BaSrSe2O6 (space group #148) (uniaxial strain ∥ [1-100]: +1%) was studied in DFT-PBEsol, where its total energy per atom referenced to zero strain equals 0.354 meV per atom and its σ (uniaxial, tension positive) equals 0.652 GPa.
Within TASK, AlBPSb (space group P3m1) (+2% biaxial strain in the (0001) plane) is found to have a calculated minimum direct band gap of 1.356 eV.
Within hybrid DFT (HSE06), ordered Cd0.5Zn0.5Te (space group #25) is found to have an atomic volume of 32.1 Å3/atom.
Within hybrid DFT (HSE06), NbWMo4 (space group #65) is found to have an atomic volume of 15.8 Å3/atom.
Within hybrid DFT (HSE06), Hg2SnGeP4 (space group #82) is found to have a formation enthalpy of -0.02 eV atom⁻¹.
Within r2SCAN+D3(BJ), β-tellurium trioxide is found to have a static dielectric constant of 12.5.
Within SevenNet-l3i5+D3(BJ) (machine-learned potential), Cd3SeSTe (space group #20) is found to have a modulus of rigidity (Hill average) of 12.13 GPa, a Hill-averaged Young's modulus of 33.62 GPa, a highest Γ-point phonon frequency of the simulation cell of 261.3 cm^-1, an energy relative to the composition-weighted average of Cd3Se2Te and Cd3S2Te in their I-4m2 forms of -0.173 meV per atom, a ν (Hill average) of 0.386 and a longitudinal sound speed in the polycrystalline material of 3.462 km s⁻¹.
Within SCAN+rVV10, ScIr2Ga (space group #225) (-2% biaxial strain parallel to (110)) is found to have a DOS within ~0.2 eV of E_F of 0.075 states/eV per atom, a total energy per atom referenced to zero strain of 17.24 meV per atom and a mean in-plane stress σ_∥ (positive = tensile) of -10.28 GPa.
Within AFQMC, B3 calcium oxide is found to have an atomic volume of 17.9 Å3/atom. As measured, CaO (Fm-3m) has a volume of 13.91 Å³/atom (diffraction).
Pt5Au (space group #123) ((001) plane strained biaxially by +2.4%, remaining dimensions unchanged) was studied in DFT-PBEsol, where its calculated band-gap energy equals 0.00 eV.
Within DFT (r2SCAN), monoclinic Ga2S3 (space group Cc) (-1.2% biaxial strain in the (001) plane) (remark: doubtful: two programs disagree under PBEsol) is found to have a nearest-neighbor distance averaged over all atoms of 2.243 angstrom, a shortest Ga–X distance (X in the first shell) of 2.197 angstrom and a maximum first-shell Ga–neighbour separation r_max of 2.329 angstrom.
Within hybrid DFT (HSE06), Ba4As2BrI (space group R-3m) is found to have a calculated minimum direct band gap of 1.867 eV.
Within N12, kotulskite (palladium monotelluride) (+1% biaxial strain parallel to (0001)) is found to have a lowest zone-center optical phonon frequency (negative if imaginary) of 69.76 cm^-1.
Within DFT (r2SCAN), Cs2TeCl4I2 (space group #139) (under an applied pressure of 4.5 GPa) is found to have a calculated band-gap energy of 1.52 eV.
Within DFT-PBEsol, LaIr3Rh2 (space group #191) is found to have a formation enthalpy of -0.29 eV atom⁻¹.
Within DFT (LDA), CaIrGaAl (space group #160) is found to have a DOS within ~0.2 eV of E_F of 0.395 states/eV per atom and a mean magnitude of the group velocity on the Fermi surface of 5.474 10⁵ m/s.
Within HSE12s, palladium trifluoride (PdF3) (space group #167) (remark: doubtful: it relaxed to a cell whose proportions differ from the given one's by over 8%) is found to have a calculated band-gap energy of 0.00 eV.
Ta2TiNb3 (space group #166) was studied in DFT-PBEsol, where its DOS within ~0.2 eV of E_F equals 1.080 states/eV per atom, its modulus of rigidity (Hill average) equals 55.05 GPa, its Hill-averaged Young's modulus equals 150.0 GPa, its single-crystal elastic constant C11 equals 272.2 GPa, its single-crystal elastic constant C12 equals 151.8 GPa and its single-crystal elastic constant C13 equals 140.8 GPa.
TaAgPtPd (space group I-4m2) (on the lattice of TaRhPtPd) was studied in hybrid DFT (HSE06), where its calculated band-gap energy equals 0.00 eV.
ordered Ge0.625Si0.375 (space group #6) ((001) plane strained biaxially by +3.6%, remaining dimensions unchanged) was studied in DFT-PBEsol, where its lowest zone-center optical phonon frequency (negative if imaginary) equals 64.86 cm^-1.
InGa3Al2Sb6 (space group #21) was studied in DFT (r2SCAN), where its crystallographic density D_x equals 5.107 g cm⁻³, its nearest-neighbor distance averaged over all atoms equals 2.675 angstrom, its a-axis lattice constant equals 6.226 angstrom, its b lattice parameter equals 18.62 angstrom, its c-axis length equals 6.216 angstrom and its mean Sb-site bond distance (CN = 4) equals 2.693 angstrom.
AgSbO2 (space group Pnma) was studied in DFT-PBEsol (remark: without LO-TO splitting), where its highest phonon wavenumber at q = 0 (without LO–TO splitting) equals 556 cm^-1.
CuScSiTe4 (space group #82) was studied in hybrid DFT (HSE06), where its calculated band-gap energy equals 1.51 eV.
CsRb2GaF6 (space group #2) was studied in MS0 (remark: doubtful: it includes the strain energy of another functional's geometry), where its energy relative to the composition-weighted average of Rb3GaF6 and Cs3GaF6 in their P-1 forms equals 18.63 meV per atom.
Within WC, ScAl2Si2 (space group P-3m1) is found to have a DOS within ~0.2 eV of E_F of 0.364 states/eV per atom.
CdZn2Se2Te (space group #36) was studied in DFT (r2SCAN), where its calculated band-gap energy equals 1.53 eV.
K3ScCl6 (space group #148) (uniaxial strain ∥ [0001]: +1.6%) was studied in DFT-PBEsol, where its total energy per atom referenced to zero strain equals 0.403 meV per atom and its σ (uniaxial, tension positive) equals 0.270 GPa.
bismuth oxytelluride (Bi2O2Te) (space group #139) (+0.8% biaxial strain parallel to (110)) was studied in MACE-MPA-0 (machine-learned potential) (remark: without LO-TO splitting), where its highest phonon wavenumber at q = 0 (without LO–TO splitting) equals 403 cm^-1.
MgLaCu2 (space group #225) was studied in DFT (r2SCAN), where its lowest zone-center optical phonon frequency (negative if imaginary) equals 49.67 cm^-1.
InAl3P3Sb (space group Pmm2) was studied in SG4, where its m_e* equals 0.29 m0.
Within hybrid DFT (HSE06), nickel gallium sulfide (NiGa2S4) (space group #12) (uniaxial strain ∥ [010]: -3%) is found to have a largest local spin magnetic moment μ_spin of 1.547 μ_B.
Ni2PdIn (space group #123) (keeping the Ni2AuIn lattice) was studied in DFT-PBEsol (remark: doubtful), where its mean magnitude of the group velocity on the Fermi surface equals 2.317 10⁵ m/s.